First-principles data

Calculations on Zr2TiSSe5 [Cm] (+1% uniaxial strain along [010]) with PBE+D3(BJ) yield a mean atomic volume of 22.8 A^3/atom. With revPBE, we obtain for O3-type sodium cobalt oxide a mean atomic volume of 9.9 A^3/atom. With DFT-PBE, we obtain for hexagonal niobium diboride a mean atomic volume of 9.3 A^3/atom. Calculations on ZrSiO4 [I41/amd] with DFT-r2SCAN yield a mean atomic volume of 11.0 A^3/atom. Experiment gives it a volume of 10.90 Å³/atom (diffraction). Calculations on monoclinic GeSi13 [Cm] (-4.5% equibiaxial strain in (001)) with MACE-MPA-0 (machine-learned potential) yield a mean atomic volume of 19.5 A^3/atom. With DFT (LDA), we obtain for rhombohedral NiRu [R-3m] a mean atomic volume of 11.8 A^3/atom. With DFT-PBEsol, we obtain for monoclinic Na3Li3Cl4I2 [P2/m] (-1.5% equibiaxial strain in (100)) a mean atomic volume of 21.9 A^3/atom. With DFT-PBEsol, we obtain for tetragonal NbNiAl2 [I-4m2] a mean atomic volume of 14.5 A^3/atom. With DFT-PBEsol, we obtain for cubic SrTiO3 [Pm-3m] (-4.5% biaxial strain in the (111) plane) a mean atomic volume of 11.1 A^3/atom. Measurements on unstrained SrTiO3 (Pm-3m) find a volume of 11.91 Å³/atom (diffraction). Calculations on orthorhombic FeTaS4 [Cmmm] with SevenNet-l3i5 (machine-learned potential) yield a mean atomic volume of 17.6 A^3/atom. With DFT (LDA), we obtain for MoW3S8 [Imm2] (-3% biaxial strain in the (010) plane) a mean atomic volume of 16.1 A^3/atom. Calculations on orthorhombic Na2MgSe2 [Ibam] ([001] axis strained uniaxially by +1.2%) with DFT-PBEsol yield a mean atomic volume of 25.2 A^3/atom. Calculations on rhombohedral InBPSb [R3m] (1.5 GPa) with PBE+D3(BJ) yield a mean atomic volume of 21.5 A^3/atom. With DFT (LDA), we obtain for orthorhombic ordered GeS0.5Se0.5 [Amm2] a mean atomic volume of 20.2 A^3/atom. With MACE-MPA-0 (machine-learned potential), we obtain for Mg2Sn2S3Se [Pm] a mean atomic volume of 22.4 A^3/atom. Calculations on monoclinic LiAg3Cl4 [C2/m] (-1.5% equibiaxial strain in (001)) with PET-MAD-S 1.6 (machine-learned potential) yield a mean atomic volume of 20.2 A^3/atom.